Computed values

Compound, Symmetry, System, Method, Result, experiment
Ta₁₀Ge₆Si, P3̄1m, -, r2SCAN meta-GGA, volumetric mass density 13.59 g/cc; signed distance to the hull of all other phases (positive above) 65 meV per atom; atomization energy per atom 6.65 eV atom⁻¹; DOS at EF 0.50 per eV per atom, -
NiMg₂N₂, R3̄m, Vac_{Mg}×, r2SCAN+rVV10, total magnetic moment change ΔM upon vacancy formation 2 μ_B, -
Cu2WO4, I-42d, -, r2SCAN+U+rVV10, volume 13 Å³ per atom, Cu2WO4 (P1): volume 12.58 Å³/atom (diffraction)
Re₅NbTa₄, R3̄m, -, r2SCAN meta-GGA, modulus of elasticity in shear 155 GPa; E 396 GPa, -
TlNi₂GeO₇As, R3̄, -, r2SCAN+U+rVV10, volume 13 Å³ per atom, -
Ti₄Li₂N₅, P3̄m1, -, r2SCAN meta-GGA, formation energy per atom -1.6 eV atom⁻¹, -
Hf3GeB4, P-6m2, -, r2SCAN meta-GGA, magnetic moment 0.0 Bohr magnetons per atom, -
MgCoO3, P-1, -, r2SCAN+U, volumetric mass density 4.65 g/cc; signed distance to the hull of all other phases (positive above) 97 meV per atom, -
NiCo, P4/nmm, -, r2SCAN meta-GGA, largest atom-resolved magnetic moment 1.97 μ_B; saturation magnetisation μ_0M_s 1.40 T; magnitude of the spin polarization at the Fermi level 67 %; energy change from FM to the most stable non-FM ordering 35 meV per magnetic atom, "Co0.5Ni0.5 (alloy, fcc, Fm-3m): saturation moment per atom 1.173 μB (298 K); NiCo (alloy, Fm-3m): ordered moment 1.8 μB (for Co, neutron diffuse scattering)"
W3ReSi8, Cmmm, (021) surface, the study of adsorption in HSE06 (starting from r2SCAN's structures), energy of hydrogen adsorption with the Heyd–Scuseria–Ernzerhof (HSE06) functional -0.68 eV; energy of chlorine adsorption with the Heyd–Scuseria–Ernzerhof (HSE06) functional -0.96 eV; difference in adsorption energies (H minus Cl) at the HSE06 level 0.28 eV, -
cubic boron arsenide, -, -, r2SCAN meta-GGA, volume 14 Å³ per atom, volume 13.63 Å³/atom (diffraction)
Cu₄Ni₂Cs₂P₅, I4/mmm, -, GGA-PBEsol, volume 19 Å³ per atom, -
kesterite SnBeCu₂S₄, -, -, HSE06 hybrid DFT, computed band gap Eg 1.7 eV, -
Zr₃₂O₉N₂₇, P31m, -, r2SCAN meta-GGA, magnetic moment 0.0 Bohr magnetons per atom, -
Ba₂TlLiTe₃, Cmce, -, r2SCAN+rVV10, magnetic moment 0.0 Bohr magnetons per atom, -
Co₂FeSi₃(110) slab, P2₁2₁2₁, -, r2SCAN meta-GGA, workfunction 5.1 eV, -
V₃Hf₂N₅, C2/m, -, r2SCAN meta-GGA, volume 10 Å³ per atom, -
Zr₁₆BaC₁₂O₈, R3̄m, -, r2SCAN meta-GGA, magnetic moment 0.0 Bohr magnetons per atom, -
Ag7CuP8N16, P-4, -, r2SCANh, computed band gap with SOC 2.76 eV; volumetric mass density 6.19 g/cc; signed distance to the hull of all other phases (positive above) 105 meV per atom, -
In₄Rh₂Hf₅, Pbam, -, r2SCAN meta-GGA, modulus of elasticity in shear 64 GPa; E 163 GPa, -
SnHfBa₂S₆, P2₁/c, -, r2SCAN+rVV10, formation energy per atom -1.8 eV atom⁻¹, -
Ti₂HfSi₆(023) slab, Cmcm, -, r2SCAN meta-GGA, surface energy 1.5 J/m², -
Zr₄Ge₃Si₅, I4̄m2, -, r2SCAN meta-GGA, magnetic moment 0.0 Bohr magnetons per atom, -
W₃TiHf₂(202̄1) slab, P6₃/mmc, -, r2SCAN meta-GGA, surface energy 2.8 J/m², -
WZr₂C₃, C2/m, -, r2SCAN meta-GGA, computed band gap Eg 0.0 eV, -
SnNi(010) slab, C2/m, treated as non-magnetic, r2SCAN meta-GGA, surface energy 1.1 J/m², -
Fe₂O₃ (iron(III) oxide), C2/m, -, r2SCAN meta-GGA, magnetic moment 0.0 Bohr magnetons per atom, Fe2O3 (γ): saturation moment per atom 0.46 μB (0 K)
In₃Sc₄CaBa₂O₂, I4/mmm, -, r2SCAN meta-GGA, volume 24 Å³ per atom, -
In₄Ga₃O₁₃As, R3̄, -, "r2SCAN, for its lowest face", γs 0.11 J/m²; ionization potential of the surface 9.75 eV, -
Sr₄Ce₄O₁₃, Pm, -, r2SCAN meta-GGA, computed band gap Eg 2.5 eV, -
IrSi₃As₃, Cm, Hᵢ, "r2SCAN, against HSE06's band edges", "donor energy level below the bottom of the conduction band 0.51 eV; EA − EV 1.03 eV; deepest defect transition level, from the nearer of the VBM and CBM 0.51 eV; E_f(H_i⁺, EF = E_VBM) 0.84 eV", -
TlAsO₂, Pbcm, -, r2SCAN+rVV10, magnetic moment 0.0 Bohr magnetons per atom, -